PBE+D3(BJ) run on In3GaSe4, sheet (remark: doubtful) finished: electron affinity (EA) = 4.53 eV
LDA run on ZrS2, neutral S vacancy in a sheet, 36-atom cell finished: vacuum work function = 5.33 eV
r2SCAN run on alpha-MgPd3 (I4/mmm), Cd substituting for Pd (site 1 of 3), 16.7% Cd (remark: doubtful) finished: change in average atomic volume = 3.879 %
PBEsol run on GaAl4Sb5 (Imm2), (100) surface, 8.7 Å film finished: specific surface energy = 0.62 J/m²
PBEsol run on ScVMnCo (P4mm), (110) surface, 8.3 Å film (remark: doubtful) finished: mean nearest-neighbor separation = 2.372 Å, height difference between the highest and lowest nuclei in the film = 6.866 Å, minimum interatomic distance = 2.224 Å
PBE run on wurtzite ZnS (P6_3mc, no. 186) finished: cell parameter a = 3.852 Å, lattice parameter c = 6.315 Å; vs experiment: a = 3.823 Å (298 K, powder X-ray diffraction)
SevenNet-0 (machine-learned potential) run on AlInAsSb (R3m, no. 160) finished: volume = 29.4 Å^3/atom
PBE run on CuAl2 (Cmcm, no. 63), Ga substituting for Al (Ga(Al)) (next to 8 Al and 4 Cu), 1 out of 24 finished: DOS near E_F (about ±0.4 eV) = 0.331 states/eV per atom